Computed values

BaAgZn2(11-20) in R3m, no. 160 (11.2 Å film) was studied in HISS, where its average DOS within approximately ±0.2 eV of the Fermi level equals 0.596 states/eV per atom.

Pb at the Ga position (Pb(Ga)) in GaAl2B2As5 in R3m, no. 160 (1 in 4) was studied in GGA-PBEsol (remark: doubtful: the moment doesn't fit the electron count, so bands are partly filled on this k-mesh), where its calculated ε(lowest unoccupied) − ε(highest occupied) equals 0.000 eV.

Within r²SCAN, a neutral Al vacancy (V(Al)) (next to 2 Rh and 6 Ru) in Ru2RhAl3 in P-3m1, no. 164 (36-atom cell, from the pure elements) is found to have a ΔEf of 4.73 eV.

Within PBEsol+DMFT, Zn at the Co position (Zn(Co)) in CoSi4 in I4/mmm, no. 139 (1 in 5) is found to have a largest persistent d-electron local moment in the paramagnet of 0.089 μ_B and a maximum instantaneous local moment of a d shell of 1.292 μ_B.

Within r²SCAN, Cs2SnHgBr6(10-10) in R-3, no. 148 (9.2 Å film) (remark: doubtful: the cells may differ in a second way, such as a distortion that only some of them made, so their differences needn't come from the stated change) is found to have an EA of 3.76 eV.

Ir substituting for Pt in A15 Mo3Pt in Pm-3n (25% Ir) was studied in PBEsol+DMFT, where its largest persistent d-electron local moment in the paramagnet equals 0.135 μ_B and its maximum instantaneous local moment of a d shell equals 1.777 μ_B.

VSnS4 in P21/c, no. 14 was studied in PBEsol+SOC, where its magnetization M equals 0.19 μ_B/atom.

The (100) surface of TiW3N4 in Imm2 (5.7 Å film) was studied in r2SCAN+D3(BJ), where its work function Φ equals 4.54 eV.

In the lab, La4Ti3O12 (R-3) shows a volume of 12.33 Å³/atom (diffraction). La4Ti3O12 in R-3, no. 148 was studied in GGA-PBEsol, where its volume equals 12.1 Å³ per atom.

BaIrIn2 in Cmcm, no. 63 was studied in HSE (remark: doubtful: it includes the strain energy of another functional's geometry), where its formation energy equals -0.46 eV per atom.

A neutral Zr vacancy (V(Zr)) (14-fold site) in MgZr6N in P-1, no. 2 (24-atom cell) was studied in r²SCAN, where its average DOS within approximately ±0.4 eV of the Fermi level equals 0.912 states/eV per atom.

Within r2SCAN+rVV10, the (10-11) surface of Co3Cu2 in R-3m (4.3 Å film) is found to have a magnetization M of 1.13 μ_B/atom.

Within PET-OMAD-S (machine-learned potential), AuSbTe in C2/c, no. 15 (remark: doubtful: it relaxed to a cell whose proportions differ from the given one's by over 8%) is found to have a volume of 25.7 Å³ per atom.

Au2In2Bi(100) in Cmc21, no. 36 (8.6 Å film) was studied in PET-MAD-S 1.6 (machine-learned potential), where its surface energy equals 0.58 J m⁻².

Ir6NiGa5 in Immm, no. 71 was studied in HSE (remark: doubtful: it includes the strain energy of another functional's geometry), where its formation energy equals -0.56 eV per atom.

Na10LiCuAs4 in P2/m was studied in LDA (remark: doubtful: the gap is so narrow that the bands may be crossed or inverted), where its calculated energy band gap equals 0.07 eV.

Within vdW-DF2, the (100) surface of Pd2Cu2InSn in I4mm (5.6 Å film) is found to have an average DOS within approximately ±0.2 eV of the Fermi level of 0.350 states/eV per atom.

Within GGA-PBEsol, Sb at the Sn position (Sb(Sn)) in CaSnP2O8 in C2/m, no. 12 (1 in 4) is found to have a M_tot per cell of 1 μ_B and a maximum atom-resolved spin moment of 0.208 μ_B.

Within GGA-PBEsol, La3FeO6 in Cmc21, no. 36 is found to have a unit cell dimension a of 9.314 angstrom, a unit-cell parameter b of 11.72 angstrom and a c-axis length of 5.648 angstrom.

Within r²SCAN, LaIrAl2(11-20) in R3m, no. 160 (8.7 Å film) is found to have a work function Φ of 3.74 eV.

Bi at the Se position (Bi(Se)) (4-fold site) in CuBSe2 in C2/m, no. 12 (1 in 16) was studied in r²SCAN, where its unit cell dimension a equals 10.24 angstrom, its unit-cell parameter b equals 7.292 angstrom, its c-axis length equals 4.031 angstrom, its ⟨d⟩ from the doped site to its 2 NNs equals 2.453 angstrom and its atomic volume change ΔΩ/Ω0 equals 0.725 %.

YLuF6 in Fm-3m was studied in GGA-PBEsol, where its electron effective mass equals 0.63 mₑ.

Within r²SCAN, the (10-10) surface of Sc3O in R-3c (6.4 Å film) is found to have a work function Φ of 3.07 eV.

Al at the Sn position (Al(Sn)) in Mg9GaSn2 in P4/mmm, no. 123 (1 in 8) was studied in LDA, where its average DOS within approximately ±0.4 eV of the Fermi level equals 0.357 states/eV per atom.

Within GGA-PBEsol, CdZn2SeTe2 in I-4m2, no. 119 is found to have a Debye characteristic temperature from elastic data of 206.7 K.

hexagonal diuranium trinitride(0001) (11.3 Å film) was studied in rVV10, where its surface energy equals 1.43 J m⁻².

Bi3Te2Se2(001) in C2/m, no. 12 (14.8 Å film) was studied in rVV10, where its work function Φ equals 4.21 eV.

A neutral Re interstitial (Re(i)) in ordered ReSe0.5Te1.5 in P-1, no. 2 (36-atom cell) was studied in GGA-PBEsol (remark: doubtful), where its M_tot per cell equals 0.000 μ_B and its maximum atom-resolved spin moment equals 0.000 μ_B.

La2PTe in Pmmn was studied in HSE, where its calculated energy band gap equals 0.00 eV.

samarium oxide bromide(100) in P4/nmm, no. 129 (5.8 Å film) was studied in GGA-PBEsol, where its nearest-neighbor distance averaged over all atoms equals 2.469 angstrom, its slab thickness d between the centres of the outermost atoms equals 3.963 angstrom and its shortest nearest-neighbor distance equals 2.136 angstrom.

Rb5CuSb2 in R-3m was studied in AM05, where its volume equals 39.7 Å³ per atom.

Within r²SCAN, the (11-20) surface of NbNi2Al in P63/mmc (10.0 Å film) is found to have a nearest-neighbor distance averaged over all atoms of 2.427 angstrom, a slab thickness d between the centres of the outermost atoms of 8.210 angstrom and a shortest nearest-neighbor distance of 2.351 angstrom.